Calculated properties

SevenNet-0 (machine-learned potential) predicts that Zr2FeSi3 [P6_3/mmc, no. 194] has a ΔH_f of -0.8 eV atom⁻¹.
r2SCAN meta-GGA gives CuNbO3 [C2/m, no. 12] a unit cell dimension a of 9.532 angstrom, a b lattice parameter of 8.539 angstrom, a length of lattice vector c of 6.749 angstrom, a calculated density of 4.944 g/cm^3, a mean distance to the closest neighbouring atom of 1.842 angstrom and a β (conventional cell) of 90.83 deg. Measurements on it find a = 9.499, b = 8.439, c = 6.768 Å (powder X-ray diffraction, on the paper's own axes).
r2SCAN meta-GGA predicts that Ti2RhAl3 [Cmmm, no. 65] has an electronic density of states near the Fermi level (within about 0.2 eV) of 0.720 states/eV per atom.
r2SCAN meta-GGA gives Ga3Al2P4As [R3m, no. 160] ((0001) plane strained biaxially by +1%) an average volume per atom of 21 Å3/atom.
HSE06 hybrid DFT gives ScFeC2 [Amm2, no. 38] (lattice parameters set to ErFeC2 values) a magnetic moment per atom of 0.6 μB/atom.
Stillinger-Weber (force field) predicts that Cd2ZnSe2Te [P3m1] has a lowest Γ-point phonon frequency excluding acoustic modes (imaginary reported as negative) of 57.01 cm⁻¹.
SevenNet-0 (machine-learned potential) predicts that NbNi3 [P63/mmc] has a lowest Γ-point phonon frequency excluding acoustic modes (imaginary reported as negative) of 92.34 cm⁻¹.
PBEsol+SOC predicts that BaMnAs [P4/nmm] (at 4.5 GPa) has a magnetic moment per atom of 0.6 μB/atom.
r2SCAN+rVV10 gives CH4N2O [P21212] (at 0.5 GPa) a directional harmonic mean hole mass ⟨1/m_h*⟩⁻¹ of 3.921 m_e.
r2SCAN meta-GGA gives C4H10Se [P1, no. 1] ((010) plane strained biaxially by +0.5%) a theoretical band gap E_g of 3.9 eV.
rVV10 gives C3H6S [P21/c] (at 1.5 GPa) (remark: doubtful) a directional harmonic mean hole mass ⟨1/m_h*⟩⁻¹ of 2.240 m_e.
r2SCAN+D3(BJ) gives BeCu2SiS4 [Ama2, no. 40] an effective mass of electrons of 0.51 m_e.
WC gives CoGeSi [P6_3/mmc, no. 194] (remark: doubtful: it includes the strain energy of another functional's geometry) a ΔH_f of 0.1 eV atom⁻¹.
PET-OMat-S (machine-learned potential) predicts that HfTa2Ge2 [P4/mbm] (+2% uniaxial strain along [110]) has a strain-induced change in total energy of 4.419 meV atom⁻¹ and a uniaxial stress (tension positive) of 4.037 GPa.
MACE-MPA-0 (machine-learned potential) gives Mg2CuHg3O6 [C2/m, no. 12] a compression modulus of 91 GPa.
HSE06+D3(BJ) gives ZrSnPt3Se10 [P3m1, no. 156] ((0001) plane strained biaxially by +1.6%) a theoretical band gap E_g of 0.0 eV.